Formula & Symmetry & Case & measured & Functional & Result \\
\hline
KCo4Sb12 & Im-3 & (301) surface, no spin & - & GGA-PBEsol & γ_surf 0.96 J m⁻² \\
rhombohedral NaScS2 & R-3m & - & - & r²SCAN & maximum directional lattice thermal conductivity at 300 K from the Boltzmann transport equation with r2SCAN 8.04 W m-1 K-1 \\
chalcopyrite ZnGeP2 & - & - & - & r²SCAN & λ (r2SCAN, 0.1 holes/atom) 0.32; logarithmic average phonon frequency ω_log at 0.1 holes per atom in r2SCAN 19.3 meV; superconducting critical temperature Tc at a hole doping of 0.1 per atom (anisotropic theory, r2SCAN) 0.2 K; SC transition temperature (r2SCAN, hole-doped, 0.1 h⁺/atom) 0.2 K \\
orthorhombic Li4SnSe4 & Pmn21 & NSP calculation & Li4SnSe4 (Pnma): volume 22.50 Å³/atom (173 K, diffraction) & r²SCANh & V/N 22.5 A^3/atom \\
Sb4Te3 & R-3m & gap: HSE06 & - & Meep, on r²SCAN+rVV10 & reticle-induced offset in best focus between two pitches 11.0 nm; contrast for dense lines and spaces on the mask 95.4 % \\
hexagonal La2O2S & - & - & thermal conductivity 0.05 W/(cm K) (hexagonal, single crystal) & r²SCAN+rVV10 & κ_lat along the a axis at 300 K from the phonon Boltzmann equation in r2SCAN 13.35 W m-1 K-1; κph(300 K) parallel to b from the Peierls–Boltzmann equation at the r²SCAN level 13.35 W m-1 K-1; lattice thermal conductivity along [001] at 300 K obtained by solving the BTE with r2SCAN force constants 9.84 W m-1 K-1; phonon mean free path at 50% cumulative lattice thermal conductivity at 300 K (BTE, r2SCAN) 82.1 nm; Tr(κL)/3 of the isotopically pure material at 300 K (BTE, r2SCAN functional) 12.20 W m-1 K-1; four-phonon contribution to the total scattering rate of heat-carrying phonons at 300 K (BTE, r2SCAN) 3.6 % \\
rhombohedral ScCr(BO3)2 & R-3 & - & - & r²SCAN & crystal density 3.82 g cm⁻³; energy relative to the most stable decomposition products 3 meV atom⁻¹; cohesion energy 6.59 eV per atom \\
tetragonal CaCuIn5 & P4/mmm & - & - & r²SCAN & r2SCAN square-wire resistivity ρ (w = 8 nm, T = 300 K, any SOC correction included) 30.2 μΩ·cm; τ_Drude (300 K, r2SCAN, SOC-corrected where applicable) 7.1 fs; electrical resistivity due to phonon scattering at 77 K in the Ziman approximation, using r2SCAN with any correction for spin-orbit interaction 3.41 μΩ·cm; plasma frequency ωp (r²SCAN, with any spin-orbit correction) 6.62 eV; (1/ρ)(dρ/dT) of the phonon-limited resistivity at 300 K in r2SCAN with any SOC correction 0.343 % per K; r2SCAN electrical resistivity anisotropy ratio (max/min, including any SOC correction) 1.26 \\
tetragonal CuAlTe2 & I-42d & temperature: 900, bands: hse06, doping: 19 & - & Boltzmann transport at a constant relaxation time (r²SCAN's bands fitted to HSE06's, with spin-orbit coupling) & S (p = 10¹⁹ cm⁻³, T = 900 K, constant τ) 429 uV/K; hole conductivity effective mass at 900 K and a carrier concentration of 10¹⁹ cm⁻³ 0.60 m_0; complexity factor at 900 K under 10¹⁹ cm⁻³ hole doping 1.9; p-type power factor maximised over carrier concentration at 900 K for a 10 fs scattering time 37.8 μW/(cm K²); (S²σ)_max for hole doping along the highest-PF axis (CRTA, τ = 10 fs, T = 900 K) 40.9 μW/(cm K²); p-type PF_best/PF_worst at 900 K and the optimal doping for the best axis 1.1 \\
monoclinic ZrSeS2 & P21/m & - & - & r²SCAN+rVV10 & crystal density 4.37 g cm⁻³; energy relative to the most stable decomposition products 54 meV atom⁻¹; cohesion energy 5.04 eV per atom \\
MgBeTe2 & I-42d & (102) surface & - & r²SCAN & VBM depth below vacuum 5.76 eV \\
orthorhombic Ag2SiO3 & Cmc21 & (100)-oriented surface & - & r²SCAN & γ_surf 0.42 J m⁻² \\